Computed values

formula  symmetry  system  theory  remark  calculated E$_g$^dir [eV]  lab value
HfO9Si3Sr  #188  -  DFT-LDA  -  4.818  -
trigonal ordered Mg$_{0.25}$Zn$_{0.75}$Se  #156  (0001)-plane biaxial strain: +3%  HSE06 hybrid DFT  -  2.191  -
w-BN  P63mc  -  GW (G0W0 from PBE)  -  10.27  BN (hexagonal layered, P63/mmc): smallest direct gap 6.36 eV (film, 300 K, photocurrent excitation spectroscopy)
Mo2Se3Te  P3m1  -1% uniaxial strain along [11-20]  TASK  -  1.205  Mo2Se3Te (alloy, P63/mmc): optical gap 1.42 eV (1 layer, photoluminescence peak)
trigonal InAl$_5$P$_6$  #156  -  HSE06@PBE  -  2.482  -
NaLuS2  R-3m  +4.5% uniaxial strain along [1-100], other dimensions held  DFT (PBE)  -  3.280  -
tetragonal HfZr$_2$GeO$_8$  #115  -  GLLB-SC  -  2.528  -
trigonal Y$_3$Sc$_2$InN$_6$  #156  (0001)-plane biaxial strain: +1%  HSE06 hybrid DFT  -  2.150  -
Ba3HfSn2O9  P4/mmm  -3% biaxial strain in the (001) plane, other dimensions held  r2SCAN meta-GGA  -  3.175  -
Bi2ScAlO6  P4/mmm  at 8 GPa  HSE06 hybrid DFT  -  2.228  -
LuNaAsCl  -  sheet  PBE0@PBE  -  2.038  -
beta-Mg3As2  P-3m1  -  HSE06 hybrid DFT  -  1.752  Mg3As2 (cubic, Ia-3): band gap 2.6 eV
monoclinic ordered In$_{0.5}$Ga$_{1.5}$O$_3$  #7  -  PBE0@PBE  -  4.367  In0.5Ga1.5O3 (alloy, monoclinic beta-Ga2O3 type (dominant), C2/m): band gap 4.55 eV (film)
trigonal ordered In$_{0.5}$Al$_{0.5}$N  #156  under uniaxial strain of -1.5% in the [0001] direction  GW (G0W0 from PBE)  -  1.525  In0.5Al0.5N (alloy, wurtzite, P63mc): optical gap 2.56 eV (film, sputtered on sapphire, degenerate n-type 10^20-10^21 cm-3, Burstein-Moss shifted)
trigonal PbCdS$_2$  #156  -  HSE06@PBE  -  2.507  -
CsSnI$_2$Br perovskite  #123  -  MS2  doubtful: the gap is so narrow that the bands may be crossed or inverted  0.133  CsSnI2Br (alloy, Pm-3m): band gap 1.41 eV (film, 295 K, diffuse reflectance)